Simulation summary

full-Heusler ScAu2Al was studied in HSE06 (remark: doubtful: it includes the strain energy of another functional's geometry), where its formation energy equals -0.74 eV per atom.

WC-type vanadium mononitride was studied in PBEsol, where its bulk modulus equals 363 GPa. Measurements on VN (Fm-3m) find a bulk modulus of 267.7 GPa (film, from elastic constants measured by line-focus acoustic microscopy).

Within SevenNet-0 (machine-learned potential), rhombohedral In5Ga2Sb5As2 (space group R3m, No. 160) (at a pressure of 3 GPa) (remark: without LO-TO splitting) is found to have a highest zone-center phonon frequency of 201 cm⁻¹.

Ga2Al3As5 (space group I-4m2) was studied in r2SCAN, where its volume equals 22.8 Å³ per atom.

Within r2SCAN+D3(BJ), monoclinic HfZrSnSe5Te (space group Cm, No. 8) is found to have a highest zone-centre vibration of the computed cell of 243.3 cm⁻¹ and an energy of mixing from Hf2SnSe5Te and Zr2SnSe5Te in the Cm structure of -1.043 meV/atom.

Within vdW-DF2, Cs2MoCl5 (space group P4/mmm) (remark: not the ground state) is found to have a net magnetic moment of 0.38 μB per atom.

rhombohedral Cs2RbRhF6 (space group R-3, No. 148) was studied in DD-r2SCANH, where its computed band gap equals 8.08 eV.

Within r2SCAN, TiNbMoP3 (space group R3) (remark: without LO-TO splitting) is found to have a highest zone-center phonon frequency of 390 cm⁻¹.

Within PBEsol, hexagonal potassium arsenide (space group P63/mmc, No. 194) (remark: without LO-TO splitting) is found to have a highest zone-center phonon frequency of 140 cm⁻¹.

tetragonal Fr2MnI5Cl (space group I4mm, No. 107) was studied in LAK, where its net magnetic moment equals 0.34 μB per atom.

Within WC, trigonal NaInSnF6 (space group P312, No. 149) (+1% (0001) biaxial strain) is found to have a volume of 18.0 Å³ per atom.

orthorhombic Ba4Li3AgP4 (space group Imm2, No. 44) was studied in HSE06, where its density equals 4.337 g/cm³, its mean distance to the nearest neighbour equals 2.853 Å, its lattice constant a equals 4.500 Å, its lattice constant b equals 17.51 Å, its lattice constant c equals 7.790 Å and its mean distance from Ag to its 3 nearest neighbours equals 2.622 Å.

Within mBEEF, orthorhombic MgTi (space group Cmme, No. 67) is found to have a density of states within about 0.2 eV of the Fermi level of 0.570 states/eV per atom and a mean Fermi velocity of 3.054 10⁵ m/s.

Within PBEsol, trigonal BaGa2H2 (space group P-3m1, No. 164) is found to have a volume of 16.6 Å³ per atom. As measured, it has a volume of 17.40 Å³/atom (diffraction).

Within HSE06, TiAgZnAl (space group Pmmm) (remark: doubtful: it relaxed to a cell whose proportions differ from the given one's by over 8%) is found to have a formation energy of -0.16 eV per atom.

Within r2SCAN, tetragonal CaCu2SiO4 (space group I-42m, No. 121) is found to have a volume of 11.6 Å³ per atom.

rhombohedral Y2OH4 (space group R-3m, No. 166) was studied in r2SCAN+D3(BJ) (remark: without LO-TO splitting), where its highest zone-center phonon frequency equals 1509 cm⁻¹.

Within HSE06, orthorhombic aluminum tetraoxycarbide (space group Cmc21, No. 36) is found to have a computed band gap of 5.18 eV.

trigonal WTa2V3C3 (space group P3m1, No. 156) was studied in PET-OMat-S (machine-learned potential), where its shear modulus (Hill average) equals 109.0 GPa, its Young's modulus (Hill average) equals 283.8 GPa, its elastic constant C11 equals 436.5 GPa, its elastic constant C12 equals 130.9 GPa, its elastic constant C13 equals 148.1 GPa and its elastic constant C33 equals 422.7 GPa.

Within PBEsol, trigonal YCuSe2 (space group P3m1, No. 156) is found to have a formation energy of -1.23 eV per atom.

rhombohedral GeBi2Te4 (space group R-3m, No. 166) (uniaxial strain ε = -3.6% along [1-100]) was studied in rVV10 (remark: without LO-TO splitting), where its highest zone-center phonon frequency equals 144 cm⁻¹. In the lab, unstrained GeBi2Te4 (R-3m) shows a highest zone-centre phonon of 152 cm⁻¹ (single crystal, 300 K, Raman scattering).

Within r2SCAN, W3Mo3Rh2 (space group P-4m2) is found to have a density of 14.23 g/cm³, a mean distance to the nearest neighbour of 2.779 Å, a lattice constant a of 3.944 Å, a lattice constant c of 7.840 Å and a mean distance from the Rh site to its 12 nearest neighbours of 2.783 Å.

hexagonal Mo3Co2Ni (space group P-6m2, No. 187) was studied in SevenNet-0 (machine-learned potential) (remark: without LO-TO splitting), where its highest zone-center phonon frequency equals 275 cm⁻¹.

Within r2SCAN, tetragonal CaPdSn (space group P4/nmm, No. 129) (remark: without LO-TO splitting) is found to have a highest zone-center phonon frequency of 187 cm⁻¹.

trigonal SrBeSbH (space group P3m1, No. 156) was studied in PBEsol, where its volume equals 18.4 Å³ per atom.

trigonal Mg6SeO5 (space group P31m, No. 157) was studied in HSE06 (remark: doubtful: it includes the strain energy of another functional's geometry), where its energy of mixing from MgSe and MgO in the P63mc structure equals 72.97 meV/atom.

tetragonal Dy2ScInO (space group P4/mmm, No. 123) was studied in SevenNet-l3i5 (machine-learned potential), where its formation energy equals -1.53 eV per atom.

trigonal HfPbSe3Te (space group P3m1, No. 156) was studied in rVV10 (remark: without LO-TO splitting), where its highest zone-center phonon frequency equals 181 cm⁻¹.

Within LDA, triclinic YBrCl2 (space group P1, No. 1) is found to have a volume of 27.6 Å³ per atom.

tetragonal BaCu2As2 (space group P4/nmm, No. 129) (+2.4% shear, axes [001] and [100]) was studied in r2SCAN, where its lowest optical phonon at the zone centre (negative if imaginary) equals 56.49 cm⁻¹.

Within LDA, BeMg2ZnS4 (space group P-42m) is found to have a mean electron effective mass of 0.27 electron masses.

tetragonal MnCu2Ga (space group P4/mmm, No. 123) was studied in SevenNet-0 (machine-learned potential) (remark: not the ground state), where its bulk modulus equals 101 GPa.